First-principles data

Ca$_{3}$Lu$_{2}$O$_{6}$ (P$\bar{3}$m1, trigonal) by DFT-HSE06 -> calculated minimum direct band gap 5.76 eV
BiGaO$_{3}$ (R3c, rhombohedral) by r²SCANh -> calculated minimum direct band gap 4.50 eV, calculated density 9.01 g/cm^3, energy above the convex hull of competing phases 58 meV atom⁻¹
HO$_{4}$PSr (P1, triclinic) by DFT-HSE06 -> calculated minimum direct band gap 7.06 eV, calculated density 3.50 g/cm^3, energy above the convex hull of competing phases 2 meV atom⁻¹; vs experimental value: HO4PSr (phase not stated): density = 3.544 g/cm³ (288 K)
AgCs$_{2}$S$_{2}$Se$_{2}$V (Fdd2, orthorhombic) by DFT-r2SCAN -> calculated minimum direct band gap 1.66 eV
Ba3HfO5 (Amm2) by DFT-HSE06 -> calculated minimum direct band gap 4.18 eV, bandgap calculated with spin–orbit coupling (SOC) 4.06 eV
AlGeKO$_{4}$ (P2$_{1}$, monoclinic) by DFT-HSE06 -> calculated minimum direct band gap 4.91 eV, bandgap calculated with spin–orbit coupling (SOC) 4.91 eV
stannite CdCu$_{2}$GeSe$_{4}$ (I$\bar{4}$2m, tetragonal) by DFT-HSE06 -> calculated minimum direct band gap 0.88 eV; vs experimental value: band gap = 1.29 eV (300 K)
Cl$_{2}$SZn (C2, monoclinic) by DFT-HSE06 -> calculated minimum direct band gap 4.18 eV
ZnBe3O4 (I-42m) by DFT-HSE06 -> calculated minimum direct band gap 6.34 eV
Ir$_{3}$LaO$_{6}$ (C2/m, monoclinic) by DFT-HSE06 -> calculated minimum direct band gap 3.58 eV
BaLu$_{2}$O$_{4}$ (Cmcm, orthorhombic) by DFT-HSE06 -> calculated minimum direct band gap 4.47 eV, calculated density 8.67 g/cm^3, energy above the convex hull of competing phases 45 meV atom⁻¹
Ba$_{6}$F$_{6}$O$_{6}$W (R$\bar{3}$, rhombohedral) by DFT-HSE06 -> calculated minimum direct band gap 4.80 eV, bandgap calculated with spin–orbit coupling (SOC) 4.75 eV
Bi$_{5}$O$_{12}$Ru$_{2}$ (C2/m, monoclinic) by DFT-HSE06 -> calculated minimum direct band gap 1.61 eV, bandgap calculated with spin–orbit coupling (SOC) 1.49 eV
BiKO$_{2}$ (C2/c, monoclinic) by DFT-HSE06 -> calculated minimum direct band gap 2.72 eV, bandgap calculated with spin–orbit coupling (SOC) 2.69 eV
Li$_{4}$O$_{6}$TeZn (C2/m, monoclinic) by DFT-HSE06 -> calculated minimum direct band gap 4.59 eV, calculated density 4.80 g/cm^3, energy above the convex hull of competing phases 10 meV atom⁻¹
H$_{2}$SiCO (P4/m, tetragonal) by DFT-HSE06 -> calculated minimum direct band gap 5.85 eV
AlAs$_{2}$CsS$_{4}$Se (P1, triclinic) by DFT-HSE06 -> calculated minimum direct band gap 3.04 eV, bandgap calculated with spin–orbit coupling (SOC) 2.69 eV
ZnAs2O4 (P42/mbc) by DFT-HSE06 -> calculated minimum direct band gap 4.26 eV, bandgap calculated with spin–orbit coupling (SOC) 4.18 eV, calculated density 4.56 g/cm^3, energy above the convex hull of competing phases 45 meV atom⁻¹; vs experimental value: ZnAs2O4 (leiteite, P21/c): density = 4.62 g/cm³ (single crystal)
NaO$_{4}$SnTl (Pnma, orthorhombic) by DFT-HSE06 -> calculated minimum direct band gap 1.80 eV
Sr3Al2O6 (I4/mmm) by DFT-r2SCAN -> calculated minimum direct band gap 2.78 eV; vs experimental value: Sr3Al2O6 (Pa-3): band gap = 6.3 eV
Cu$_{3}$Hf$_{2}$Pt$_{2}$Sc$_{3}$Sn$_{5}$ (C2, monoclinic) by DFT-HSE06 -> calculated minimum direct band gap 0.73 eV, bandgap calculated with spin–orbit coupling (SOC) 0.14 eV
Al$_{2}$BaHf$_{2}$MgO$_{12}$Y$_{2}$ (I$\bar{4}$2d, tetragonal) by HSEsol -> calculated minimum direct band gap 6.01 eV, calculated density 6.21 g/cm^3, energy above the convex hull of competing phases 91 meV atom⁻¹
CuGaSiSe4 (I-4) by DFT-HSE06 -> calculated minimum direct band gap 1.78 eV, bandgap calculated with spin–orbit coupling (SOC) 1.66 eV, calculated density 4.93 g/cm^3, energy above the convex hull of competing phases 45 meV atom⁻¹; vs experimental value: CuGaSiSe4 (tetragonal): density = 4.71 g/cm³ (calculated from X-ray cell)
BaBi$_{2}$S$_{4}$ (R$\bar{3}$m, rhombohedral) by DFT-HSE06 -> calculated minimum direct band gap 1.66 eV